Simulation summary

## Zn9Ge8Ta2O30 (space group R3)
r2SCAN results
density: 6.73 g/cm³
energy above competing phases: 39 meV/atom
cohesive energy: 4.89 eV/atom

## RbCaCl3 (space group Pnma)
HSE06 results
computed least direct gap: 6.97 eV
computed band gap with spin-orbit coupling: 6.94 eV

## Tl3YO6 (space group Ia-3)
HSE06 results
computed band gap: 1.54 eV

## VTc₂As (space group Fm3̄m), (110) surface plane
r²SCAN+rVV10 results
surface energy: 2.35 J/m2

## V₄Se₃S (space group P6̄m2)
HSE06 results
computed band gap: 2.44 eV

## Ba₄CaO₄ (space group I4/m)
r2SCAN results
volume: 22.7 Å³/atom

## RhBi₂ (space group P31m)
PBEsol results
volume: 24.6 Å³/atom
measured: RhBi2 (P21/c): volume = 24.14 Å³/atom (diffraction)

## Cu2HgSnTe2S2 (space group C2), (11-1) surface
r²SCAN+rVV10 results
surface energy: 0.49 J/m2